DFT results

Compound & Space group & Functional & V/N [Å³/atom] & expt. \\
\hline
hexagonal Co$_{3}$Mn$_{3}$BP$_{2}$ & P-62m, hexagonal & r2SCAN meta-GGA & 11 & - \\
monoclinic MnCuO$_{2}$ & C2/m, monoclinic & DFT (PBE) & 12 & volume = 11.38 Å³/atom (diffraction) \\